Within r2SCAN, a Cl-for-S substitution (ClS) (site 2 of 2) in Sc4CS3 (I4/mmm) (on 1 of 12 sublattice sites) is found to have a lattice parameter along the a axis of 5.094 Å, a length of lattice vector c of 10.26 Å, a mean distance between the dopant and its 6 nearest neighbours of 2.654 Å and a relative change in volume per atom of 0.108 %. Within r2SCAN, HfZr2B6 (P6/mmm) is found to have a lattice parameter along the a axis of 5.470 Å and a length of lattice vector c of 3.525 Å. Within HSE06, Sr4OCl6 (P63mc) is found to have a lattice parameter along the a axis of 9.510 Å and a length of lattice vector c of 7.262 Å. Experiment gives it a = 9.451, c = 7.204 Å (293 K, diffraction). Within r2SCAN, a Ge-for-As substitution (GeAs) in Cd3AsI3 (Pm) (on 1 of 4 sublattice sites) is found to have a lattice parameter along the a axis of 7.547 Å, a lattice parameter b of 4.427 Å, a length of lattice vector c of 7.991 Å, a mean distance between the dopant and its 4 nearest neighbours of 2.581 Å and a relative change in volume per atom of 0.109 %. Cl substituting for O (site 5 of 7) in SrV2P4O14 (P-1) (1 in 28) was studied in r2SCAN, where its lattice parameter along the a axis equals 4.909 Å, its lattice parameter b equals 7.217 Å, its length of lattice vector c equals 7.908 Å, its mean dopant–nearest-neighbour distance equals 2.017 Å and its relative change in volume per atom equals 3.142 %. CoAl3 (P42/mnm) was studied in r2SCAN, where its lattice parameter along the a axis equals 6.216 Å, its length of lattice vector c equals 6.192 Å, its theoretical density equals 3.883 g/cm³, its mean NN distance equals 2.345 Å and its shortest interatomic contact equals 2.337 Å. A Sc-for-Te substitution (ScTe) in a sheet of Te2As2Se (on 1 of 24 sublattice sites) was studied in r2SCAN (remark: doubtful: the cells may differ in a second way, such as a distortion that only some of them made, so their differences needn't come from the stated change), where its lattice parameter along the a axis equals 3.991 Å, its vertical distance between the top and bottom atoms equals 7.151 Å and its relative variation of the area per atom equals 1.348 %. An In-for-Pd substitution (InPd) in ZrPdSi (Pnma) (on 1 of 8 sublattice sites) was studied in r2SCAN, where its lattice parameter along the a axis equals 6.651 Å, its lattice parameter b equals 3.926 Å, its length of lattice vector c equals 7.680 Å, its mean distance between the dopant and its 12 nearest neighbours equals 2.909 Å and its relative change in volume per atom equals 1.830 %. Within r2SCAN, a Ni-for-Zn substitution (NiZn) in TaZn2Al5 (C2/m) (x_Ni = 25%) is found to have a lattice parameter along the a axis of 5.515 Å, a lattice parameter b of 5.373 Å, a length of lattice vector c of 8.496 Å, a mean distance between the dopant and its 12 nearest neighbours of 2.780 Å and a relative change in volume per atom of -3.536 %. Sc4HfN4 (I4/m) was studied in r2SCAN, where its lattice parameter along the a axis equals 7.163 Å and its length of lattice vector c equals 4.513 Å. Within r2SCAN, Ca2AgCu3P4 (P-4m2) is found to have a lattice parameter along the a axis of 4.082 Å and a length of lattice vector c of 9.969 Å. A Bi-for-Sb substitution (BiSb) in Ba3SbO6 (R-3) (on 1 of 4 sublattice sites) was studied in r2SCAN, where its lattice parameter along the a axis equals 6.416 Å, its length of lattice vector c equals 14.93 Å, its mean distance between the dopant and its 6 nearest neighbours equals 2.099 Å and its relative change in volume per atom equals 1.307 %. Fe6Co (I4/mmm) was studied in r2SCAN, where its lattice parameter along the a axis equals 2.843 Å, its length of lattice vector c equals 20.08 Å, its theoretical density equals 8.062 g/cm³, its mean NN distance equals 2.460 Å and its mean bond length at the Fe site for 8-fold coordination equals 2.473 Å. A Cd-for-Pt substitution (CdPt) in 1T-PtSe2 (P-3m1) (on 1 of 9 sublattice sites) was studied in r2SCAN+D3(BJ), where its lattice parameter along the a axis equals 3.772 Å, its length of lattice vector c equals 5.056 Å, its mean distance between the dopant and its 6 nearest neighbours equals 2.727 Å and its relative change in volume per atom equals -1.162 %. A Mn-for-Ir substitution (MnIr) (11-fold site) in Ir3Si2 (P-3m1) (on 1 of 18 sublattice sites) was studied in r2SCAN, where its lattice parameter along the a axis equals 3.983 Å, its length of lattice vector c equals 5.135 Å, its mean distance between the dopant and its 11 nearest neighbours equals 2.686 Å and its relative change in volume per atom equals 0.062 %. Within r2SCAN, B-V2O5 (C2/c) is found to have a lattice parameter along the a axis of 11.85 Å, a lattice parameter b of 4.647 Å and a length of lattice vector c of 5.343 Å. In experiments on V2O5 (C2/c), a = 11.964, b = 4.699, c = 5.325 Å (powder, on the paper's own axes). BSe (P-3m1) was studied in HSE06+D3, where its lattice parameter along the a axis equals 3.234 Å, its length of lattice vector c equals 7.326 Å, its theoretical density equals 4.493 g/cm³, its mean NN distance equals 1.881 Å and its average interlayer distance d equals 7.326 Å. A Mn-for-Co substitution (MnCo) (next to 3 Ga and 6 Zr) in Zr3Co2Ga4 (P-6) (on 1 of 6 sublattice sites) was studied in r2SCAN, where its lattice parameter along the a axis equals 6.923 Å, its length of lattice vector c equals 3.489 Å, its mean distance between the dopant and its 9 nearest neighbours equals 2.644 Å and its relative change in volume per atom equals 0.442 %. MgPd3Cu2 (P-3m1) was studied in r2SCAN, where its lattice parameter along the a axis equals 4.275 Å, its length of lattice vector c equals 5.246 Å, its theoretical density equals 9.412 g/cm³, its mean NN distance equals 2.590 Å and its shortest interatomic contact equals 2.575 Å. Mg14NiSn (P-6m2) was studied in r2SCAN, where its lattice parameter along the a axis equals 6.255 Å and its length of lattice vector c equals 9.991 Å. An I-for-S substitution (IS) in KCuS (Pnma) (on 1 of 8 sublattice sites) was studied in HSE06, where its lattice parameter along the a axis equals 10.62 Å, its lattice parameter b equals 5.407 Å, its length of lattice vector c equals 6.591 Å, its mean distance between the dopant and its 2 nearest neighbours equals 2.727 Å and its relative change in volume per atom equals 4.038 %. MnFe2Co2 (P3m1) was studied in PBEsol, where its lattice parameter along the a axis equals 2.437 Å and its length of lattice vector c equals 19.42 Å. Sn substituting for Al (site 7 of 8) in Al8PAs3Sb4 (Pm) (1 in 16) was studied in r2SCAN, where its lattice parameter along the a axis equals 7.323 Å, its lattice parameter b equals 4.160 Å, its length of lattice vector c equals 13.65 Å, its mean distance between the dopant and its 4 nearest neighbours equals 2.762 Å and its relative change in volume per atom equals 1.318 %. Within r2SCAN, a Hf-for-Zr substitution (HfZr) in Rb2ZrCl4Br2 (I4/m) (on 1 of 4 sublattice sites) is found to have a lattice parameter along the a axis of 7.287 Å, a length of lattice vector c of 10.66 Å, a mean distance between the dopant and its 6 nearest neighbours of 2.502 Å and a relative change in volume per atom of -0.252 %.